Computed values

## InGa2Al3As6 [P3m1]
HSE06 results
theoretical smallest direct gap: 1.391 eV

## monoclinic YAlCl6 [#5], -2% biaxial strain in the (001) plane
B3LYP results
theoretical smallest direct gap: 6.342 eV

## triclinic niobium pentoxide [#2], at 4 GPa
HSE06+D3 results
theoretical smallest direct gap: 4.400 eV
hole mass (harmonic mean over directions): 2.066 m_e
measured: Nb2O5 (orthorhombic, Pbam) at ambient pressure: band gap = 3.5 eV

## orthorhombic SnH3Cl [#36], at 1 GPa
DD-RSH-CAM results
theoretical smallest direct gap: 7.105 eV

## C6H4N2S4 [P21/c]
HISS results
theoretical smallest direct gap: 0.580 eV

## monoclinic zirconia
PBEsol results
theoretical smallest direct gap: 3.626 eV
measured: smallest direct gap = 5.3 eV (monoclinic, electron energy loss spectroscopy)

## cubic Cs2LiSbCl6 [#225]
r2SCANh results
theoretical smallest direct gap: 4.209 eV

## monoclinic C2H5N7O4 [#14], at 1 GPa
DD-PBE0 results
theoretical smallest direct gap: 4.584 eV

## orthorhombic indium oxide [#36], +3% biaxial strain in the (001) plane, other dimensions held
GW (G0W0@HSE06) results
theoretical smallest direct gap: 3.146 eV
measured: unstrained In2O3 (Ia-3): band gap = 2.6 eV

## triclinic C18H4Cl4As4S4 [#2], +3% uniaxial strain along [001]
rVV10 results
theoretical smallest direct gap: 0.773 eV

## ScAl2Ga2N5 [I-4m2], +1% biaxial strain in the (001) plane
HSE06 results
theoretical smallest direct gap: 3.731 eV
energy relative to the unstrained cell: 1.737 meV/atom
mean in-plane stress, positive in tension: 2.421 GPa

## C18H10Cl2O2S2 [P-1]
r2SCAN50 results
theoretical smallest direct gap: 4.375 eV
measured: optical gap = 2.08 eV (295 K, optical spectroscopy)

## monoclinic Rb6H4ClF [#12], on the lattice of K6H4ClF
DSH results
theoretical smallest direct gap: 6.434 eV

## B3Al5As3Sb5 [R3m]
r2SCAN0+SOC results
remark: doubtful: the k-points may have missed a band edge, or a crossing of bands
theoretical smallest direct gap: 0.677 eV

## orthorhombic LiSb3O4Br2 [#38], -2% biaxial strain in the (100) plane
HSE06 results
theoretical smallest direct gap: 3.561 eV
hole mass (harmonic mean over directions): 0.737 m_e
energy relative to the unstrained cell: 5.806 meV/atom
mean in-plane stress, positive in tension: -2.805 GPa

## Sr2CaB2Se6 [C2/m]
GLLB-SC results
theoretical smallest direct gap: 3.100 eV

## stannite copper zinc germanium selenide
CAM-B3LYP results
theoretical smallest direct gap: 3.405 eV
measured: Cu2ZnGeSe4 (I-4): band gap = 1.38 eV (powder, diffuse reflectance)

## tetragonal Sr4Hf3O10 [#139], at 5 GPa
B3LYP results
theoretical smallest direct gap: 5.892 eV

## rhombohedral aluminum hydride [#167], at 15 GPa
LDA results
theoretical smallest direct gap: 3.285 eV
measured: AlH3 (R-3c) at ambient pressure: optical gap = 3.72 eV (powder, UV-vis diffuse reflectance absorption edge)

## monoclinic C4H4As8 [#14]
HSE12 results
theoretical smallest direct gap: 1.294 eV

## rhombohedral titanium diselenide [#166], +2.4% biaxial strain in the (0001) plane
HSE06+D3(BJ) results
remark: doubtful
theoretical smallest direct gap: 0.774 eV
measured: TiSe2 (P-3c1): band gap = 0.09 eV (film, 3 layers, 10 K, ARPES)

## rock-salt barium oxide, +3% shear strain between [001] and [110]
sX-LDA results
theoretical smallest direct gap: 2.835 eV
energy relative to the unstrained cell: 2.066 meV/atom
shear stress: 1.121 GPa
measured: unstrained BaO (NaCl type, Fm-3m): smallest direct gap = 3.98 eV (single crystal, 2 K, direct gap at X point)

## rhombohedral BaSrTl2I6 [#146], +4.5% uniaxial strain along [0001]
SCAN results
theoretical smallest direct gap: 3.686 eV

## sodium chloride, +2.25% biaxial strain in the (110) plane, other dimensions held
LDA results
theoretical smallest direct gap: 4.753 eV
measured: unstrained NaCl (Fm-3m): band gap = 8.81 eV

## rhombohedral RbInBiH [#160]
MS2 results
remark: doubtful: the gap is so narrow that the bands may be crossed or inverted
theoretical smallest direct gap: 0.070 eV

## cubic cesium lead bromide [#221]
HSE06@PBE results
theoretical smallest direct gap: 2.142 eV

## trigonal Mg2Hg3ZnS6 [#156], at 0.5 GPa
EV93 results
theoretical smallest direct gap: 1.091 eV

## rhombohedral InAlO3 [#161], -2% biaxial strain in the (10-10) plane
HSEsol results
theoretical smallest direct gap: 4.076 eV

## Na2UO4 [Pbam], +4.5% shear strain between [010] and [100]
HSE06 results
theoretical smallest direct gap: 3.889 eV
hole mass (harmonic mean over directions): 3.225 m_e

## trigonal BaOsGeO6 [#149], +3.6% shear strain between [1-100] and [11-20]
SCAN0 results
remark: doubtful
theoretical smallest direct gap: 2.674 eV

## orthorhombic CH3SiNO [#62], at 4 GPa
DD-r2SCANH results
theoretical smallest direct gap: 8.626 eV

## stannite Cu2HgSiTe4 [#121], at 4 GPa
evGW@r2SCAN results
theoretical smallest direct gap: 0.774 eV